With r²SCAN, we obtain for rhombohedral ordered BaS0.5Se0.5 (No. 160) an average volume per atom of 34.8 Å³/atom.
Calculations on monoclinic Cs4AuCuAs2 (No. 12) ([100] axis strained uniaxially by -1.5%) with r²SCAN (remark: without LO-TO splitting) yield an ω_max(Γ) of 266 1/cm.
With HISS, we obtain for tetragonal Na2HgSiS4 (No. 121) (in the Na2HgSiSe4 lattice) a min. optical phonon freq. at Γ (imag. as negative) of 50.43 1/cm.
Calculations on tetragonal TiNbGa2As2 (No. 99) with GGA-PBEsol yield a bulk modulus of 130 GPa.
Calculations on trigonal AgSnGaF6 (No. 143) with ωB97X yield a theoretical band-gap energy of 9.88 eV.
Calculations on pyrochlore indium digermanate with GGA-PBEsol yield an average volume per atom of 10.6 Å³/atom. Measurements on In2Ge2O7 (C2/m) find a volume of 12.73 Å³/atom (300 K, diffraction).
With r²SCAN50, we obtain for rhombohedral MgZn2S3 (No. 160) a theoretical lowest direct bandgap of 6.423 eV.
With GGA-PBEsol, we obtain for rhombohedral HfZrTiN2 (No. 160) an electron-phonon resistivity at 300 K of 50.3 micro-ohm cm.
Calculations on tetragonal ordered In0.5Ga0.25Al0.25N (No. 111) ((001) in-plane biaxial strain of -3%) with HSE yield a theoretical lowest direct bandgap of 1.941 eV.
Calculations on ZnCdS2 (P4/mmm) with LDA yield an average volume per atom of 17.4 Å³/atom.
With GGA-PBEsol, we obtain for hexagonal Sn2Te (No. 194) (in the Pt2Te lattice) a density of states within about 0.2 eV of the Fermi energy of 0.482 states/eV per atom, a direction-averaged ωp of 9.526 eV, an in-plane Drude plasma frequency of 8.871 eV, a bare c-axis plasma frequency ωp,c of 10.72 eV, a directionally averaged resistivity–mean free path product of 7.081 10⁻¹⁶ Ω m² and a basal-plane resistivity scaling figure of merit (ρ0λ) of 7.852 10⁻¹⁶ Ω m².
Calculations on Sb4O4TeS (Cmmm) with r²SCAN (remark: without LO-TO splitting) yield an ω_max(Γ) of 435 1/cm.